MoSb₂Se (P2₁/c, monoclinic) was studied in r²SCAN, where its volumetric mass density equals 6.84 g/cm³, its formation energy ΔEcp relative to the most competing phases equals -34 meV per atom, its energy of cohesion equals 3.63 eV atom⁻¹ and its DOS at the Fermi level equals 0.22 per eV per atom.

AlPt₂Mg (102) (P4/mmm, tetragonal) was studied in r²SCAN, where its surface formation energy equals 1.33 J/m2.

Ca₈TiNb₆MoO₃₂ (P1, triclinic) (spin-unpolarized) was studied in r²SCAN, where its volumetric mass density equals 3.80 g/cm³ and its energy of cohesion equals 6.08 eV atom⁻¹.

A neutral Se monovacancy (V_Se) in In₂Ba₄Te₂Se₅ (P4/mbm, tetragonal) was studied in r2SCAN+rVV10, where its change in total supercell magnetisation on introducing a vacancy equals 0.00 μ_B.

D019 Ni₃Zr was studied in r²SCAN, where its ΔHf equals -0.44 eV atom⁻¹.

Within HSE, MnCaO₃ (Pnma, orthorhombic) is found to have a maximum local magnetic moment of 2.54 μ_B, a Js of 0.00 T and an E(lowest non-FM order) − E(FM) of -37 meV per magnetic atom. Experiment gives it an ordered moment of 2.7 μB (perovskite, for Mn, 97% of Mn as Mn4+).

Within r²SCAN, the (123) surface of Ti5VIr6 (Immm) is found to have a surface formation energy of 2.18 J/m2.

Within r2SCAN, at 300 K with vibrations, Th (Fm-3m) is found to have a mean atomic volume at T = 300 K (r²SCAN, lattice vibrations included) of 32.36 Å^3/atom. Experiment gives it a volume of 32.86 Å³/atom (diffraction).

Within r2SCAN+rVV10, SiNF (Pmn2₁, orthorhombic) is found to have a V/N of 11.2 Å^3/atom.

NiGe₂ (210) (Cmce, orthorhombic) (spin-unpolarized) was studied in RPBE, where its surface formation energy equals 0.64 J/m2.

Within r2SCAN+rVV10, Sc₂Se₂S (Fddd, orthorhombic) is found to have a bulk modulus K of 58 GPa.

Within r²SCAN, BiAuAs (P2₁3, cubic) is found to have a volumetric mass density of 11.07 g/cm³, a formation energy ΔEcp relative to the most competing phases of 38 meV per atom, an energy of cohesion of 2.85 eV atom⁻¹ and a DOS at the Fermi level of 0.50 per eV per atom.